| Formula | Symmetry | System | Method | Remark | Work function [eV] | experiment |
|---|---|---|---|---|---|---|
| dichromium carbide | P-3m1 | (10-10) face, 4.9 Å thick | DFT (PBEsol) | doubtful | 3.8 | - |
| TiNbO4 | - | (100)-oriented slab, ~10 Å thick ({110} of the parent tetragonal lattice) | PBEsol+U | - | 4.8 | - |
| hcp Al | P63/mmc | (10-10) surface, 19.7 Å film | DFT (PBE) | - | 4.0 | Al (fcc, Fm-3m): work function 4.08 eV |
| HfNbSe4 | - | two-dimensional (2D) nanosheet | DFT (PBEsol) | - | 5.1 | - |
| TaNb3N4 | Imm2 | (100) surface, 5.9 Å film | DFT (r2SCAN) | - | 3.9 | - |
| Cr3B4 | Immm | (100) surface, 5.8 Å film | r²SCAN+rVV10 | doubtful | 4.7 | Cr3B4 (Immm): work function 3.12 eV (extrapolated to 0 K from linear high-temperature dependence) |
| LaSbOSe2 | P4/nmm | (100) surface, 6.1 Å film | DFT (PBE) | - | 4.0 | - |
| TaNbC2 | P-6m2 | (11-20) face, 9.3 Å thick | DFT (r2SCAN) | - | 4.1 | - |
| D022 zirconium trialuminide | - | (100) face, 4.0 Å thick | DFT (PBEsol) | - | 4.0 | ZrAl3 (phase not stated): work function 3.31 eV (1400 K, approximate) |
| WAs2 | C2/m | (100) surface, 11.9 Å film | DFT (PBEsol) | - | 4.7 | - |
| HfTa2C3 | P-3m1 | (10-10) surface, 5.5 Å film | WC | - | 4.3 | - |
| mercury telluride | I-4m2 | (100) face, 5.9 Å thick | DFT (PBEsol) | - | 5.0 | HgTe (F-43m): work function 5.9 eV |
| diniobium carbide | Pnma | (100) face, 10.9 Å thick | DFT (r2SCAN) | - | 3.3 | - |
| MnVO4 | Cmmm | (100) face, 12.6 Å thick | DFT (r2SCAN) | - | 6.6 | - |
| Y2O2Te | I4/mmm | (100) surface, 9.7 Å film | DFT (r2SCAN) | - | 3.4 | - |
| SnSeTe | - | sheet | DFT (PBEsol) | doubtful | 5.3 | - |
| Ag2NiSn | - | (100)-oriented slab, ~9 Å thick, indexed on the ordered crystal's axes, outermost Ni replaced by Au | DFT (PBE) | - | 4.7 | - |
| SnCuO2 | P4mm | two-dimensional (2D) nanosheet, 3-layer stack | DFT (r2SCAN) | - | 5.2 | - |
| α-Sn | Fd-3m | (111) surface, 11.3 Å film, hydrogen-capped | PW91 | - | 4.6 | - |
| MoFe2B4 | - | (001)-oriented slab, ≈12 Å thick, Fe → V substitution at the outermost Fe sites | DFT (PBEsol) | - | 3.8 | - |
| SrVN2 | P2_1/c | (010) face, 11.0 Å thick | DFT (PBEsol) | - | 3.0 | - |
| NaYAgIn | P4mm | (110) face, 7.7 Å thick | DFT (PBE) | - | 3.4 | - |
| SrZrTe6 | Amm2 | two-dimensional (2D) nanosheet, thickness 1 layer | vdW-DF-C09 | doubtful | 4.5 | - |
| TaNb3Ru4 | Cmmm | (010) surface, 6.0 Å film | DFT (PBE) | - | 4.4 | - |
| delta-titanium hydride | Fm-3m | (110) face, 10.8 Å thick | AM05 | - | 2.7 | - |
| Ti | Fm-3m | (001) surface, 12.3 Å film | rSCAN | - | 4.2 | Ti (P63/mmc): work function 4.09 eV (mean of literature values) |
| InSbSe3 | C2/m | sheet, 2 layers | revPBE+D3(BJ) | - | 5.2 | - |
| B32 lithium aluminide | - | (110) face, 9.0 Å thick | DFT (PBE) | - | 4.1 | - |
| 4Hc-tantalum diselenide | - | two-dimensional (2D) nanosheet, 4-layer stack | DFT-LDA | - | 5.7 | TaSe2 (P63/mmc): work function 5.5 eV (film, 4 layers, in-situ ultraviolet photoemission) |
| Ta2Si | - | (101) film, about 10 Å thick | DFT (PBEsol) | - | 4.1 | - |
| bismuth | - | (0001)-oriented slab, ≈8 Å thick, Bi → Sb substitution at the outermost Bi sites | hybrid DFT (HSE06) | - | 5.0 | - |
| MnNiAgGa | P4mm | (110) face, 6.1 Å thick | DFT (PBE) | - | 4.3 | - |